According to PBE, rhombohedral GeSe in R3m has a second-order elastic constant C$_{33}$ of 35.09 GPa, a second-order elastic constant C$_{44}$ of 27.47 GPa, a Poisson's ratio (Hill) of 0.222, a polycrystalline P-wave velocity of 3.614 km/s, a polycrystalline transverse sound velocity of 2.161 km/s and a θ$_{D}$^el of 247.5 K.
According to PBE, In2Te5 in I4/m has a second-order elastic constant C$_{33}$ of 47.09 GPa, a second-order elastic constant C$_{44}$ of 8.65 GPa, a Poisson's ratio (Hill) of 0.165, a polycrystalline P-wave velocity of 2.270 km/s, a polycrystalline transverse sound velocity of 1.438 km/s and a θ$_{D}$^el of 140.5 K.
According to PBE, ferroelectric LiNbO$_{3}$ in R3c has a second-order elastic constant C$_{33}$ of 216.0 GPa, a second-order elastic constant C$_{44}$ of 47.72 GPa, a Poisson's ratio (Hill) of 0.270, a polycrystalline P-wave velocity of 6.316 km/s, a polycrystalline transverse sound velocity of 3.546 km/s and a θ$_{D}$^el of 530.3 K. In the lab, it shows a C33 of 234.3 GPa (296 K, ultrasonic velocities), a C44 of 59.63 GPa (single crystal, constant electric field, Brillouin scattering), a Poisson's ratio of 0.25, a longitudinal speed of sound of 6.57 km/s (acoustic velocity for backward Brillouin scattering), a transverse speed of sound of 3.57 km/s and a Debye temperature of 503 K.
According to GFN1-xTB (tight binding), ordered MoSSe$_{0.75}$Te$_{0.25}$ in P3m1 (remark: doubtful: it relaxed to a cell whose proportions differ from the given one's by over 8%) has a second-order elastic constant C$_{33}$ of 96.54 GPa and a second-order elastic constant C$_{44}$ of 7.44 GPa.
According to PBEsol, Cd$_{3}$SeTe$_{2}$ in I$\bar{4}$m2 has a second-order elastic constant C$_{33}$ of 54.70 GPa, a second-order elastic constant C$_{44}$ of 20.02 GPa, a Poisson's ratio (Hill) of 0.354, a polycrystalline P-wave velocity of 3.315 km/s, a polycrystalline transverse sound velocity of 1.576 km/s and a θ$_{D}$^el of 166.1 K.
According to PBE+U+D3(BJ), Mg$_{5}$ZnO$_{6}$ in P4/mmm has a second-order elastic constant C$_{33}$ of 293.2 GPa and a second-order elastic constant C$_{44}$ of 133.0 GPa.
At the PBE level, KYS$_{2}$ in R$\bar{3}$m shows a second-order elastic constant C$_{33}$ of 72.51 GPa and a second-order elastic constant C$_{44}$ of 24.98 GPa.
According to PBEsol, wurtzite ZnO has a second-order elastic constant C$_{33}$ of 213.8 GPa, a second-order elastic constant C$_{44}$ of 36.28 GPa, a Poisson's ratio (Hill) of 0.372, a polycrystalline P-wave velocity of 5.925 km/s, a polycrystalline transverse sound velocity of 2.673 km/s and a θ$_{D}$^el of 393.6 K. Experimentally, it has a C33 of 210.9 GPa (zincite, single crystal, 298 K), a C44 of 44 GPa (wurtzite, 298 K), a Poisson's ratio of 0.357 (wurtzite, single crystal, 293 K, Hill average from single-crystal constants, ultrasonic pulse), a longitudinal speed of sound of 6.4 km/s (zincite), a transverse speed of sound of 2.86 km/s (298 K) and a Debye temperature of 419 K (298 K, from elastic constants, sound velocities).
According to PBE, ordered ZnS$_{0.5}$Se$_{0.5}$ in P$\bar{4}$m2 has a second-order elastic constant C$_{33}$ of 87.80 GPa, a second-order elastic constant C$_{44}$ of 40.62 GPa, a Poisson's ratio (Hill) of 0.296, a polycrystalline P-wave velocity of 4.749 km/s, a polycrystalline transverse sound velocity of 2.556 km/s and a θ$_{D}$^el of 303.9 K.
At the PBEsol level, ordered Ga$_{0.5}$Al$_{1.5}$O$_{3}$ in R$\bar{3}$ shows a second-order elastic constant C$_{33}$ of 323.9 GPa, a second-order elastic constant C$_{44}$ of 86.07 GPa, a Poisson's ratio (Hill) of 0.245, a polycrystalline P-wave velocity of 8.931 km/s, a polycrystalline transverse sound velocity of 5.188 km/s and a θ$_{D}$^el of 813.9 K.
According to rev-vdW-DF2, ZrSSe in P3m1 has a second-order elastic constant C$_{33}$ of 42.29 GPa and a second-order elastic constant C$_{44}$ of 12.13 GPa.
At the PBE level, HgZnSiTe$_{4}$ in I$\bar{4}$ shows a second-order elastic constant C$_{33}$ of 35.43 GPa and a second-order elastic constant C$_{44}$ of 20.56 GPa.